K2TeS3 (P21/c): calculated and measured properties

Highest zone-center phonon (calculated without LO-TO splitting)
- calculated, r2SCAN+rVV10: 370 cm⁻¹
- expt.: 371 cm⁻¹ (far-infrared spectroscopy)

Volume
- calculated, r2SCAN+rVV10: 30.83 Å³/atom
- calculated, r2SCAN: 32.23 Å³/atom
- expt.: 31.75 Å³/atom (293 K, diffraction)